Simulation summary

When Co₂AgAl₂ in C2/m is calculated with HSE06 hybrid DFT, the calculated energy band gap is 0.00 eV. When NaAlS₂ in C2 is calculated with HSE06 hybrid DFT, the calculated minimum direct band gap is 4.453 eV. We ran r2SCAN+rVV10 on Li₂HgGeS₂Te₂ in Fmm2 (remark: doubtful: it includes the strain energy of another functional's geometry) and found that its ΔEf is -0.67 eV/atom. When ZrGaAl₂ in I4/mmm (at 15 GPa) is calculated with DFT (PBEsol), the lowest zone-center optical phonon frequency (negative if imaginary) is 97.89 cm-1. When CaRh₄P₃ in P4/mmm is calculated with DFT-LDA, the electronic DOS in a window of about ±0.2 eV centered on the Fermi energy is 0.341 states/eV per atom. When IrRhPt₁₀ in I4/mmm is calculated with optB86b-vdW, the electronic DOS in a window of about ±0.4 eV centered on the Fermi energy is 1.497 states/eV per atom. We ran r2SCAN meta-GGA on Pt₃Zn in Cmmm and found that its EPC constant λ is 0.307 and its electron mean free path λ (300 K) is 9.936 nm. We ran r2SCAN meta-GGA on CsNa2Bi in Pmmn (at 1.5 GPa) (remark: doubtful: the result may have an error that comes from the set-up or the analysis; without LO-TO splitting) and found that its highest phonon wavenumber at q = 0 (without LO–TO splitting) is 165 cm-1. Experiment gives ZnS (P63mc) a volume of 19.81 Å³/atom (4-layer polytype, diffraction). We ran DFT (PBEsol) on 4H-ZnS in P63mc and found that its average volume per atom is 19.2 Å3/atom. When Co₂GaAl in Fm3̄m is calculated with SOGGA (remark: without LO-TO splitting), the highest phonon wavenumber at q = 0 (without LO–TO splitting) is 351 cm-1. When RbLiBr₂ in Immm (+1.5% uniaxial strain along [100]) is calculated with DD-r2SCANH, the calculated energy band gap is 7.27 eV. When Cd₂Ga₂O₅ in R3m is calculated with HSE12, the calculated energy band gap is 1.94 eV. We ran r2SCAN meta-GGA on Hf4AuSiC2 in P-6m2 (on the lattice of Ta4AuSiC2) and found that its electron-phonon resistivity at 300 K is 32.2 μΩ cm. We ran HSE06+D3(BJ) on Hf₃S₂Se₂Te₂ in P3m1 (-1.5% biaxial strain in the (0001) plane) and found that its average volume per atom is 23.8 Å3/atom. When ScClBr₂ in C2/m is calculated with HSE06+D3, the calculated energy band gap is 4.36 eV. When CuTlTe₂ in I4̄2d (-1.5% biaxial strain in the (001) plane) is calculated with rMS-RPBEl, the electronic DOS in a window of about ±0.2 eV centered on the Fermi energy is 0.101 states/eV per atom. We ran vdW-DF-cx on CaN₂Cl₂ in C2/m and found that its lowest zone-center optical phonon frequency (negative if imaginary) is 25.28 cm-1. When Ti₂GeSi₃ in P4/mmm is calculated with HSE06 hybrid DFT, the calculated energy band gap is 0.00 eV. We ran r2SCAN+D3(BJ) on HfSe₂Cl₂ in P1̄ and found that its lattice constant a is 6.425 Å, its cell parameter along the b axis is 6.851 Å, its c lattice constant is 7.158 Å, its D_calc is 5.369 g/cm3, its average nearest-neighbor distance is 2.454 Å and its average bond length from Cl to its 2 closest atoms is 2.594 Å. When famatinite-type Cu₃AsSe₄ is calculated with HSE03, the average volume per atom is 21.7 Å3/atom. We ran rSCAN on hexagonal VSi₂ and found that its electronic DOS in a window of about ±0.2 eV centered on the Fermi energy is 0.545 states/eV per atom. We ran DD-r2SCANH on K₂ZnO₂ in I4/mmm and found that its calculated energy band gap is 5.16 eV. We ran MACE-MPA-0 (machine-learned potential) on La2OS2 in Ibam and found that its bulk modulus K is 80 GPa. When CaSnSe₂ in P4/mmm is calculated with SCAN+rVV10, the average volume per atom is 26.4 Å3/atom.